{"compound": "MoWS4", "space_group": "Cm", "system": "sheet, 1 layer", "method": "PBE+D3(BJ)", "hole mass (harmonic mean over directions) [m_e]": 0.498}
{"compound": "ordered W0.5Mo0.5Se2", "space_group": "C2/m", "lab value": "W0.5Mo0.5Se2 (monolayer, P63/mmc): optical gap = 1.63 eV (monolayer, 12 K, photoluminescence)", "method": "r2SCAN", "calculated band gap [eV]": 0.91}
{"compound": "hcp platinum(10-10) surface", "space_group": "P63/mmc", "system": "thickness t = 4.8 Å", "lab value": "Pt (Fm-3m): mean surface energy = 2.49 J/m² (by extrapolating the liquid's surface tension to 0 K)", "method": "PET-MAD-S 1.6 (machine-learned potential)", "surface energy [J/m2]": 1.47}
{"compound": "MgHgI4", "space_group": "P21/m", "method": "HSE06@PBE", "calculated smallest direct gap [eV]": 2.530}